Simulation summary

Crystal  Symmetry  Case  Functional  Remark  Calculated E_g (direct) [eV]  observed
layered hexagonal AlN  P6₃/mmc  -  DFT (PBE)  -  3.269  AlN (F-43m): smallest direct gap = 5.93 eV (film, spectroscopic ellipsometry)
ordered Cd₀.₅Hg₀.₅S  -  (11-20) surface slab, ~8 Å thick ({110} of the parent cubic lattice)  HSE06@PBE  -  1.923  -
monoclinic Hf₃S₄Se₂  Cm  nanosheet, 2-layer-thick film  PBE0@PBE  -  2.454  -
ZnO  F-43m  (110) surface, 9.8 Å film  HSE06@PBE  -  2.699  bulk ZnO (zinc blende, F-43m): band gap = 3.27 eV
rhombohedral CdCl₂  R-3m  nanosheet, 5-layer-thick film  PBE0@PBE  -  5.655  bulk CdCl2 (R-3m): band gap = 6.4 eV (single crystal, near-normal-incidence reflectance)
4H-GaSe  -  -  HSE06@PBE  -  1.508  GaSe (P63mc): band gap = 3.0 eV (film, 2 layers, 77 K, scanning tunnelling spectroscopy)
ZnWO4  P2/c  (001) surface, 10.0 Å film  DFT (PBEsol)  -  3.240  -
low quartz (SiO₂)  -  -  HSEsol  -  7.779  SiO2 (P42/mnm): optical gap = 8.75 eV (single crystal, 290 K, optical absorption threshold)
high-pressure rhombohedral KO₃Cl  -  (11-20) slab, film thickness 14.3 Å  HSE06@PBE  -  6.931  bulk KO3Cl (P21/m): band gap = 8.0 eV (reflection and photoemission yield spectra)
wurtzite InP  P6₃mc  -  HSE06@PBE  -  1.159  InP (P63mc): band gap = 1.42 eV (nanostructure, 300 K, photoluminescence)
rhombohedral ordered Al₀.₅In₀.₅N  R3m  (11-20) slab, film thickness 9.9 Å  HSE06@PBE  -  2.014  Al0.5In0.5N (alloy, wurtzite, P63mc): optical gap = 2.56 eV (film, sputtered on sapphire, degenerate n-type 10^20-10^21 cm-3, Burstein-Moss shifted)
rhombohedral ordered CaSe₀.₅Te₀.₅  R-3m  (11-20) slab, film thickness 8.7 Å  DFT (PBE)  -  1.953  -
CsCNS  Pnma  (100) surface, 7.9 Å film  r2SCAN meta-GGA  -  4.836  -
phenacite-type Ge₃N₄  -  (0001) slab, film thickness 4.6 Å  DFT-LDA  -  0.538  -
InGa2Sb2Bi  P3m1  (11-20) surface, 4.5 Å film  DFT (PBE)  -  1.312  -
orthorhombic SnO  Pmn2₁  nanosheet, 4-layer-thick film  PBEsol+D3(BJ)  -  1.951  bulk SnO (P4/nmm): smallest direct gap = 2.5 eV
monoclinic Hf₂TiS₆  C2/m  nanosheet, 1-layer  GLLB-SC  -  1.438  -
InAlPSb  R3m  (11-20) surface, 8.5 Å film  r2SCAN meta-GGA  -  1.467  -
orthorhombic Ge₂N₂O  Cmc2₁  (010) slab, film thickness 11.7 Å  HSE06@PBE  -  2.985  -
monoclinic LuTiO₃Cl  C2/m  (100) slab, film thickness 9.5 Å  DFT (PBE)  -  2.566  -
6R-PbI2  R-3m  sheet, 1 layer  r²SCAN+rVV10  -  3.294  PbI2 (P63mc): optical gap = 2.58 eV (nanostructure, 3 layers, 3 nm, 4 K, exciton photoluminescence peak wavelength)
rhombohedral ordered Hf₀.₅Zr₀.₅C  R-3m  (10-10) slab, film thickness 3.8 Å  DFT (PBE)  -  0.489  -
monoclinic Ba₂LaNbO₆  C2/m  (010) slab, film thickness 6.1 Å  DFT (PBEsol)  -  2.505  -
tetragonal ZrO₂  -  (100) slab, film thickness 3.6 Å  DFT (PBE)  -  3.614  ZrO2 (tetragonal, P42/nmc): smallest direct gap = 5.87 eV (film, nanostructure, 5 nm layers in Al2O3 nanolaminate, Al2O3 absorption subtracted, optical transmission and reflection)
akimotoite (MgSiO₃)  -  (11-20) slab, film thickness 4.7 Å  HSEsol  -  5.681  bulk MgSiO3 (enstatite, Pbca): band gap = 8.8 eV (300 K, normal-incidence specular reflectance)
trigonal TiAsCl  P3m1  nanosheet, 1-layer  HSEsol  -  1.661  -
trigonal Te  -  -  HSEsol  -  0.586  band gap = 0.33 eV
tetragonal HfSiO₄  I4₁/amd  (110) slab, film thickness 7.0 Å  PBE0@PBE  -  6.853  -
orthorhombic Ta₂O₅  Cmmm  (100) slab, film thickness 9.7 Å  HSE06@PBE  -  4.255  bulk Ta2O5 (Amm2): band gap = 4.0 eV (powder, diffuse reflectance)
beta-Sn3N4  P63/m  -  DFT (PBEsol)  doubtful: the gap is so narrow that the bands may be crossed or inverted  0.125  Sn3N4 (Fd-3m): band gap = 1.6 eV (powder, soft X-ray absorption and emission spectroscopy)
monoclinic AlBN₂  Cm  (010) slab, film thickness 8.2 Å  HSE06@PBE  -  3.295  -
monoclinic PdPtCl₄  Pc  nanosheet, 1-layer  HSE06@PBE  -  2.714  -